C-type dysprosia, geometry: r2SCAN / G0W0@HSE06 (remark: 4f levels left out) / calculated least direct gap 6.51 eV [experiment: band gap 4.9 eV]
bismuth zinc oxyborate (Bi2ZnB2O7) (Pba2) / DFT (r2SCAN) / static dielectric constant 19.8 [experiment: static permittivity 18.5 (orthorhombic, single crystal, 298 K, component eps22, constant stress)]
orthorhombic palladium diselenide / vdW-DF3-opt2 (remark: without LO-TO splitting) / highest zone-center phonon frequency 197 cm⁻¹ [experiment: highest zone-centre phonon 271.5 cm⁻¹ (orthorhombic puckered pentagonal layered, 300 K, Raman)]
Mg3Al2Si3O12 (Ia-3d), on the r2SCAN structure / LC-ωPBE / calculated band gap 12.82 eV [experiment: band gap 8.7 eV (pyrope, 300 K, normal-incidence specular reflectance)]
rock-salt AgCl (Fm-3m) / r2SCAN0 / electronic permittivity 3.91 [experiment: electronic permittivity 3.97]
Ta4AlC3 (P6_3/mmc) / RPBE / bulk modulus 229 GPa [experiment: bulk modulus 261 GPa (high-pressure X-ray diffraction)]
Nb2AlC MAX phase (P6_3/mmc) / rVV10 / formation energy -0.48 eV per atom
alpha-divanadium carbide / DFT (r2SCAN) / volume 10.8 Å³ per atom [experiment: volume 10.99 Å³/atom (diffraction)]